Simulation summary

Compound  Space group  System  experiment  Theory  Remark  Volume [Å³ per atom]
carbon (C)  Ia-3  -1.2% biaxial strain in the (110) plane  unstrained C (Fd-3m): volume = 5.67 Å³/atom (323 K, diffraction)  DFT-PBEsol  -  5.4
γ-TiCu  P4/nmm  +0.8% uniaxial strain along [100]  unstrained TiCu (P4/nmm): volume = 14.22 Å³/atom (diffraction)  DFT-PBE  -  14.5
Na5FBr4  I4/mmm  -  -  SevenNet-0 (machine-learned potential)  -  26.9
Ga4SbAs3  I-42m  -  -  DFT-PBE  -  25.3
CSi3  P3m1  -  -  DFT-PBEsol  -  14.6
Al2Nb3TiC2  P-3m1  -1% biaxial strain in the (0001) plane  -  DFT-PBE  -  14.3
Pb2ZrSnO6  P4/mmm  -  -  MACE-MPA-0 (machine-learned potential)  -  14.4
lithium niobite (LiNbO2)  P-6m2  -  LiNbO2 (P63/mmc): volume = 9.66 Å³/atom (diffraction)  DFT-PBEsol  -  9.9
ScGe2BiSe5  P3m1  +2% biaxial strain in the (0001) plane  -  rev-vdW-DF2  -  25.6
Sn2GeSi  I2_12_12_1  -  -  PET-OMat-S (machine-learned potential)  -  28.7
Sr2TiRuO6  P4/mbm  -  -  MACE-MPA-0 (machine-learned potential)  -  12.4
CoNiSi4  C2/m  -1.2% uniaxial strain along [100]  -  PET-OMat-S (machine-learned potential)  -  12.9
SnMoTe4  P21/m  at 4 GPa  -  PBE+D3(BJ)  -  24.7
LaP5  P21/m  -  -  DFT-PBE  doubtful: this method may have relaxed the cell to another structure than the given one  21.0
Ni3CoSi8  Cmmm  +1.5% uniaxial strain along [001]  -  DFT-PBE  -  13.3
NbPtSi2  Pmmm  -  -  AM05  -  14.3
Zn3CSe  Pmmm  -  -  MACE-MPA-0 (machine-learned potential)  -  17.2
Zn2MgO3  Cm  -2% uniaxial strain along [010]  -  DFT-PBE  -  12.2
Ti2SiGe  Pmmm  -  -  DFT (LDA)  -  14.5
Ti3HfN4  C2/m  -2% biaxial strain in the (100) plane  -  GFN1-xTB (tight binding)  -  9.1
hexagonal close-packed molybdenum  -  -  Mo (Im-3m): volume = 15.57 Å³/atom (diffraction)  DFT-r2SCAN  -  16.0
bismuth vanadate (BiVO4)  P-4m2  at 20 GPa  BiVO4 (Pbcn) at ambient pressure: volume = 13.51 Å³/atom (diffraction)  DFT-PBE  -  10.2
SnGeSi2O8  C2  +0.8% uniaxial strain along [100]  -  DFT-r2SCAN  -  15.2
HfSi2N4  P2_1/m  -  -  GFN1-xTB (tight binding)  -  12.8